Computed values

1. monoclinic K₂NaPuCl₆ [P2₁/c]: HSE06 computed energy band gap 3.8 eV
2. rhombohedral NaSn₃SbTe₅ [R3m]: r²SCAN+rVV10 computed energy band gap 0.2 eV
3. triclinic SrAg₂PuCl₈ [P-1]: HSE06 computed energy band gap 1.2 eV
4. orthorhombic VPd₆Pt₂ [Fmmm]: r2SCAN computed energy band gap 0.0 eV
5. orthorhombic RuBr₄ [Cmmm]: HSE06 computed energy band gap 1.5 eV
6. Sm2SiAt2 [R-3m]: HSE06 (remark: 4f levels left out) computed energy band gap 0.3 eV
7. tetragonal RbS₂ [I-42d]: HSE06 computed energy band gap 3.0 eV
8. trigonal TlPbInBr₆ [P-31c]: HSE06 computed energy band gap 3.1 eV
9. orthorhombic Cs₂Li₄BiAs [Pmm2]: r²SCAN+rVV10 computed energy band gap 0.7 eV
10. monoclinic RaZr(PO₄)₂ [C2/m]: HSE06 computed energy band gap 6.2 eV
11. cubic MgPo [F-43m]: HSE06 computed energy band gap 1.9 eV
12. tetragonal K₂CuCdF₆ [P4/mmm]: HSE06 computed energy band gap 3.8 eV
13. trigonal Ca₂In₃Ga [P3m1]: r2SCAN computed energy band gap 0.0 eV
14. orthorhombic Cs₄AuH₃ [Pmmm]: HSE06 computed energy band gap 2.4 eV
15. NaAu3ZrSe4 [P-43m]: HSE06 computed energy band gap 0.9 eV
16. monoclinic NaErP₄O₁₂ [P2₁/c]: HSE06 (remark: 4f levels left out) computed energy band gap 7.7 eV
17. orthorhombic Y₂ZnSnGe [Pmmn]: r2SCAN computed energy band gap 0.0 eV
18. monoclinic Mg₂CoN₂ [C2/m]: r2SCAN computed energy band gap 1.2 eV
19. orthorhombic MgAl₄ [Immm]: r2SCAN computed energy band gap 0.0 eV
20. orthorhombic ZnTe [Pmmn]: HSE06 computed energy band gap 2.2 eV; vs experiment: ZnTe (F-43m): band gap 2.39 eV (2 K)
21. orthorhombic SbSeBr [Pnma]: HSE06 computed energy band gap 1.9 eV; vs experiment: band gap 1.84 eV (SbSI type)
22. cubic Mn₃Fe₂Ge₃O₁₂ [Ia-3d]: HSE06 computed energy band gap 3.2 eV
23. monoclinic C₁₉H₁₅NOS₂ [P2₁]: r²SCAN+rVV10 computed energy band gap 3.2 eV
24. MgIn2Ga3 [C2/c]: r2SCAN computed energy band gap 0.0 eV
25. Cs2ZrP2 [Ibam]: HSE06 computed energy band gap 1.3 eV
26. monoclinic RbK₂PuF₆ [P2₁/c]: HSE06 computed energy band gap 3.4 eV
27. triclinic C₂₂H₂₄S₂ [P-1]: HSE06 computed energy band gap 3.4 eV
28. cubic Sr₃Ir₄Zn₄ [I-43m]: r2SCAN computed energy band gap 0.0 eV
29. monoclinic CaAlH₅ [P2₁/c]: HSE06 computed energy band gap 3.6 eV
30. trigonal CsRb₂Sb₂Cl₉ [P-3m1]: HSE06 computed energy band gap 2.8 eV
31. trigonal Rb₂NiOsO₆ [P-3m1]: HSE06 computed energy band gap 1.9 eV
32. tetragonal BaPd₂Bi₂ [P4/nmm]: r²SCAN+rVV10 computed energy band gap 0.0 eV